First-principles data

Within WC, ScAuAg (#107) is found to have a density of states within about 0.2 eV of the Fermi level of 0.379 states/eV per atom and a mean Fermi velocity of 5.386 10⁵ m/s.
Zr<sub>2</sub>PdSi<sub>2</sub> (#71) was studied in MACE-MPA-0 (machine-learned potential), where its shear modulus (Hill average) equals 84.72 GPa, its Young's modulus (Hill average) equals 212.5 GPa, its Poisson's ratio (Hill average) equals 0.254, its longitudinal speed of sound in a polycrystal equals 6.166 km/s, its transverse speed of sound in a polycrystal equals 3.540 km/s and its elastic Debye temperature equals 455.7 K.
NiAl<sub>4</sub>Si (#123) was studied in PET-OMat-S (machine-learned potential), where its volume equals 16.5 Å³ per atom.
Within HSE06 hybrid DFT, Au<sub>2</sub>Cu<sub>2</sub>InSn (#107) is found to have a formation energy of -0.14 eV per atom.
Within TASK, In<sub>2</sub>GaAlP<sub>4</sub> (#82) is found to have a calculated band gap of 2.49 eV. Experiment gives Al0.25Ga0.25In0.5P (alloy, F-43m) a band gap of 2.25 eV (disordered alloy, at direct-indirect crossover composition).
Within MS-B86bl, MgHf<sub>2</sub>B<sub>6</sub> (#191) is found to have a formation energy of -0.71 eV per atom.
Within SevenNet-0 (machine-learned potential), Na<sub>4</sub>H<sub>3</sub>F (#139) is found to have a shear modulus (Hill average) of 16.68 GPa, a Young's modulus (Hill average) of 40.18 GPa, an elastic constant C11 of 44.98 GPa, an elastic constant C12 of 12.89 GPa, an elastic constant C13 of 11.50 GPa and an elastic constant C33 of 42.23 GPa.
Within r2SCAN meta-GGA, AgPO<sub>3</sub> (#12) is found to have an electron effective mass of 0.44 electron masses.
SrHSCl (#186) was studied in HSE06 hybrid DFT, where its calculated band gap equals 5.20 eV.
PtRhSi (#216) was studied in r2SCAN meta-GGA, where its electron-phonon coupling constant λ equals 0.166 and its electrons' mean free path at 300 K equals 29.41 nm.
Within PBEsol+DMFT, PtPdNi<sub>2</sub> (#65) is found to have a largest lasting moment of a d shell in the paramagnet of 0.444 μB, a largest instantaneous moment of a d shell of 1.062 μB and a mass enhancement of the quasiparticles of 1.999.
MgTi<sub>2</sub>Sn (#123) was studied in r2SCAN meta-GGA, where its phonon-limited resistivity at 300 K equals 26.4 μΩ cm.
Within r2SCAN meta-GGA, Cs<sub>2</sub>SbO<sub>3</sub>F (#107) (remark: without LO-TO splitting) is found to have a highest zone-center phonon of 714 cm⁻¹.
Within GGA-PBEsol, Ga<sub>2</sub>Al<sub>2</sub>PAs<sub>3</sub> (#42) is found to have a lowest optical phonon at the zone centre (negative if imaginary) of 86.11 cm⁻¹.
Within r2SCAN meta-GGA, Mg<sub>2</sub>Cd<sub>3</sub>S<sub>5</sub> (#8) is found to have a mean electronic relative permittivity of 4.691 and a long-wavelength refractive index (mean over directions) of 2.166.
Cl (#69) (at 2 GPa) was studied in DFT-LDA (remark: without LO-TO splitting), where its highest zone-center phonon equals 435 cm⁻¹. When Cl (Cmce) at ambient pressure is measured, the highest zone-centre phonon is 540 cm⁻¹ (15 K, Raman spectroscopy).
MoRu<sub>4</sub>Co (#146) was studied in WC, where its density of states within about 0.2 eV of the Fermi level equals 1.208 states/eV per atom.
MnAgZnIn (P4mm) (-2.25% uniaxial strain along [110]) was studied in AM05 (remark: doubtful), where its energy relative to the unstrained cell equals 2.082 meV/atom.
Within GGA-PBEsol, Li<sub>2</sub>Hg<sub>2</sub>PSb (#160) (-1.5% uniaxial strain along [1-100], other dimensions held) is found to have a lowest optical phonon at the zone centre (negative if imaginary) of 28.63 cm⁻¹.
CdHg<sub>4</sub>SeTe<sub>4</sub> (#160) (+4.5% biaxial strain in the (11-20) plane) was studied in SevenNet-l3i5 (machine-learned potential), where its energy relative to the unstrained cell equals 25.17 meV/atom and its mean in-plane stress, positive in tension equals 2.458 GPa.
Within r2SCAN meta-GGA, Fe<sub>2</sub>CoPd<sub>2</sub>Ni (#99) is found to have a density of 9.614 g/cm³, a mean distance to the nearest neighbour of 2.565 Å, a lattice constant a of 2.644 Å, a lattice constant c of 10.93 Å and a mean distance from the Pd site to its 12 nearest neighbours of 2.661 Å.
Within r2SCAN meta-GGA, Sc<sub>2</sub>AlGa (#225) (remark: without LO-TO splitting) is found to have a highest zone-center phonon of 286 cm⁻¹.
Cd<sub>4</sub>ZnSTe<sub>4</sub> (#160) was studied in Stillinger-Weber (force field), where its volume equals 30.8 Å³ per atom.
Within PET-OMat-S (machine-learned potential), MgZnO<sub>2</sub> (#160) (at 4 GPa) is found to have a volume of 11.9 Å³ per atom.
Within AM05, BaPdCuGa (#160) (-1.5% biaxial strain in the (0001) plane) is found to have a density of states within about 0.2 eV of the Fermi level of 0.634 states/eV per atom, a mean Fermi velocity of 5.052 10⁵ m/s and a mean in-plane stress, positive in tension of -2.388 GPa.
In3Se2S2 (C2/m) was studied in PET-OMat-S (machine-learned potential), where its bulk modulus equals 38 GPa.
Within r2SCAN meta-GGA, SnO<sub>2</sub> (#72) is found to have a static dielectric constant of 8.8. Experimentally, SnO2 (P42/mnm) has a static permittivity of 12.5.
Hf<sub>2</sub>ZrTiS<sub>4</sub>Se<sub>4</sub> (#12) was studied in PET-OMat-S+D3(BJ) (machine-learned potential), where its bulk modulus equals 40 GPa.
Within HSE06 hybrid DFT, CuInAl<sub>3</sub>GaO<sub>8</sub> (#160) is found to have a calculated smallest direct gap of 1.449 eV.
Within r²SCAN+rVV10, ZnGeSe2 (P3m1) is found to have a formation energy of -0.45 eV per atom.
Within GGA-PBEsol, Al<sub>3</sub>BP<sub>3</sub>Sb (#38) is found to have a hole mass (harmonic mean over directions) of 0.294 m_e, a shear modulus (Hill average) of 50.25 GPa, a Young's modulus (Hill average) of 126.4 GPa, a Poisson's ratio (Hill average) of 0.258 and a Vickers hardness (empirical estimate) of 7.588 GPa.
Within r2SCAN meta-GGA, Cu<sub>5</sub>Sn (#5) is found to have a density of 9.194 g/cm³, a mean distance to the nearest neighbour of 2.596 Å, a lattice constant a of 7.992 Å, a lattice constant b of 4.588 Å, a lattice constant c of 5.079 Å and a β of the conventional cell of 122.2 °.